Simulation summary

Calculations on rhombohedral LaGaO3 (+1.5% uniaxial deformation along [0001], cell otherwise fixed) with r2SCAN+D4 (remark: doubtful) yield a hole mass (harmonic mean over directions) of 1.644 m_e.
With mBJ, we obtain for NiO in R-3m (+3% uniaxial strain along [11-20]) a calculated band gap of 4.42 eV. Measurements on unstrained NiO (R-3m) find a band gap of 4.0 eV (powder, O K-edge x-ray emission and absorption).